Computed values

At the r²SCAN level, In3CrNi2O6 (C2/m) shows a theoretical density of 6.859 g/cm^3, an average distance from each atom to its closest neighbor of 2.029 Å, an a-axis length of 5.171 Å, a unit cell dimension b of 8.900 Å, a c-axis length of 6.632 Å and a β (conventional cell) of 104.7 °. At the HSE06+D3 level, hexagonal InS (P6₃/mmc) shows a theoretical density of 4.542 g/cm^3, an average distance from each atom to its closest neighbor of 2.515 Å, an a-axis length of 3.872 Å, a c-axis length of 16.54 Å and an average distance from the In site to its 4 nearest neighbors of 2.585 Å. When InS (Pnnm) is measured, the density is 5.18 g/cm³. At the r²SCAN level, tetragonal CdMg₃Au₂Pd₆ (I4mm) shows a theoretical density of 10.46 g/cm^3, an average distance from each atom to its closest neighbor of 2.731 Å, an a-axis length of 4.600 Å, a c-axis length of 18.27 Å and an average distance from the Mg site to its 12 nearest neighbors of 2.879 Å. According to r²SCAN, tetragonal BeNaAs (P4/nmm) has a theoretical density of 3.439 g/cm^3, an average distance from each atom to its closest neighbor of 2.553 Å, an a-axis length of 3.891 Å, a c-axis length of 6.822 Å and an average distance from the Be site to its 4 nearest neighbors of 2.356 Å. Experimentally, BeNaAs (Ni2In type, P63/mmc) has a density of 3.16 g/cm³ (directly measured density). At the r²SCAN level, tetragonal AlZr₂Sb₃ (P4̄m2) shows a theoretical density of 6.999 g/cm^3, an average distance from each atom to its closest neighbor of 2.913 Å, an a-axis length of 3.939 Å, a c-axis length of 8.786 Å and an average distance from the Al site to its 8 nearest neighbors of 2.910 Å. In the lab, it shows a = 3.916, c = 8.725 Å (295 K, powder X-ray diffraction). At the HSE level, tetragonal ordered In₀.₈Al₀.₂Sb (I4̄m2) shows a theoretical density of 5.373 g/cm^3, an average distance from each atom to its closest neighbor of 2.789 Å, an a-axis length of 4.583 Å, a c-axis length of 32.23 Å and an average distance from the Sb site to its 4 nearest neighbors of 2.802 Å. According to HSE, orthorhombic InBiO₃ (Pmc2₁) has a theoretical density of 7.974 g/cm^3, an average distance from each atom to its closest neighbor of 2.095 Å, an a-axis length of 3.751 Å, a unit cell dimension b of 6.284 Å, a c-axis length of 6.569 Å and an average distance from the In site to its 5 nearest neighbors of 2.114 Å. At the GGA-PBEsol level, Sr2SiSe5 (Cm) shows a theoretical density of 4.551 g/cm^3, an average distance from each atom to its closest neighbor of 2.508 Å, an a-axis length of 8.026 Å, a unit cell dimension b of 10.13 Å, a c-axis length of 6.650 Å and a β (conventional cell) of 126.2 °. At the r²SCAN level, Ta3Ir2In3 (P-62m) shows a theoretical density of 14.47 g/cm^3, an average distance from each atom to its closest neighbor of 2.813 Å, an a-axis length of 7.606 Å, a c-axis length of 2.914 Å and an average distance from the Ta site to its 12 nearest neighbors of 2.925 Å. According to r²SCAN, rhombohedral Ga₄Cu₂Sc (R3̄m) has a theoretical density of 6.795 g/cm^3, an average distance from each atom to its closest neighbor of 2.518 Å, an a-axis length of 4.160 Å, a c-axis length of 22.06 Å and an average distance from the Cu site to its 11 nearest neighbors of 2.749 Å. At the r²SCAN level, monoclinic Ni₆PtPd₂Mn₃ (C2/m) shows a theoretical density of 10.23 g/cm^3, an average distance from each atom to its closest neighbor of 2.597 Å, an a-axis length of 8.989 Å, a unit cell dimension b of 5.230 Å, a c-axis length of 6.384 Å and a β (conventional cell) of 90.53 °. At the r²SCAN level, monoclinic Ru₂Mo₂V₃TiN₄ (C2) shows a theoretical density of 8.030 g/cm^3, an average distance from each atom to its closest neighbor of 2.007 Å, an a-axis length of 5.832 Å, a unit cell dimension b of 7.905 Å, a c-axis length of 5.838 Å and a β (conventional cell) of 90.27 °. According to r²SCAN, chalcopyrite Ga₀.₅Al₀.₅As has a theoretical density of 4.484 g/cm^3, an average distance from each atom to its closest neighbor of 2.456 Å, an a-axis length of 5.672 Å, a c-axis length of 11.35 Å and an average distance from the As site to its 4 nearest neighbors of 2.457 Å. According to GGA-PBEsol, tetragonal FeMn₂Nb₃ (P4/mmm) has a theoretical density of 8.872 g/cm^3, an average distance from each atom to its closest neighbor of 2.618 Å, an a-axis length of 3.027 Å, a c-axis length of 9.076 Å and an average distance from the Nb site to its 8 nearest neighbors of 2.621 Å. According to r²SCAN, orthorhombic Ga₂Se₃ has a theoretical density of 4.939 g/cm^3, an average distance from each atom to its closest neighbor of 2.381 Å, an a-axis length of 3.856 Å, a unit cell dimension b of 11.65 Å, a c-axis length of 5.633 Å and an average distance from the Se site to its first coordination shell of 2.428 Å. At the r²SCAN level, cubic Zn₆Ir (Fm3̄m) shows a theoretical density of 9.280 g/cm^3, an average distance from each atom to its closest neighbor of 2.644 Å, an a-axis length of 7.479 Å and an average distance from the Ir site to its 12 nearest neighbors of 2.644 Å. At the r²SCAN level, trigonal Al₃RhIrMo₃ (P3m1) shows a theoretical density of 8.816 g/cm^3, an average distance from each atom to its closest neighbor of 2.550 Å, an a-axis length of 4.266 Å, a c-axis length of 7.934 Å and an average distance from the Rh site to its 8 nearest neighbors of 2.600 Å. According to r²SCAN, orthorhombic AlCuMg₆ (Amm2) has a theoretical density of 2.509 g/cm^3, an average distance from each atom to its closest neighbor of 2.968 Å, an a-axis length of 4.874 Å, a unit cell dimension b of 6.126 Å, a c-axis length of 10.48 Å and an average distance from the Cu site to its 12 nearest neighbors of 3.009 Å. At the r²SCAN level, rhombohedral GaNaSe₂ (R3̄m) shows a theoretical density of 4.838 g/cm^3, an average distance from each atom to its closest neighbor of 2.708 Å, an a-axis length of 3.792 Å and an average distance from the Na site to its 6 nearest neighbors of 2.978 Å. At the GGA-PBEsol level, Er3InO (Pm-3m) shows a theoretical density of 9.925 g/cm^3, an average distance from each atom to its closest neighbor of 2.561 Å, an a-axis length of 4.730 Å and an average distance from the Er site to its 2 nearest neighbors of 2.365 Å. According to r²SCAN, rhombohedral Mg₃Cd₂SSe₄ (R3m) has a theoretical density of 4.036 g/cm^3, an average distance from each atom to its closest neighbor of 2.554 Å, an a-axis length of 4.224 Å, a c-axis length of 51.58 Å and an average distance from the Mg site to its 4 nearest neighbors of 2.565 Å. At the r²SCAN level, tetragonal Mn₂C (I4/mcm) shows a theoretical density of 7.164 g/cm^3, an average distance from each atom to its closest neighbor of 2.167 Å, an a-axis length of 5.000 Å, a c-axis length of 4.520 Å and an average distance from the C site to its 10 nearest neighbors of 2.185 Å. According to r²SCAN, orthorhombic Ba₂Cl₅ (Ibam) has a theoretical density of 3.789 g/cm^3, an average distance from each atom to its closest neighbor of 3.042 Å, an a-axis length of 8.257 Å, a unit cell dimension b of 16.20 Å, a c-axis length of 5.922 Å and an average distance from the Cl site to its first coordination shell of 3.413 Å. According to r²SCAN, LiGaSTe (I212121) has a theoretical density of 4.006 g/cm^3, an average distance from each atom to its closest neighbor of 2.435 Å, an a-axis length of 5.826 Å, a unit cell dimension b of 6.138 Å, a c-axis length of 10.96 Å and an average distance from the Li site to its 4 nearest neighbors of 2.620 Å.